Computed values

With PET-OMat-S (machine-learned potential), we obtain for tetragonal HfPd2In (P4/mmm) (under uniaxial strain of +0.75% in the [100] direction) an energy relative to the unstrained cell of 0.232 meV/atom and a uniaxial stress, positive in tension of 0.495 GPa.
Calculations on YAB (YAl3B4O12) (R32) (at 12 GPa) with HSE yield a calculated band gap of 7.5 eV. Experiment gives YAl3B4O12 (R32) at ambient pressure an optical gap of 7.29 eV (vacuum-ultraviolet transmission cutoff).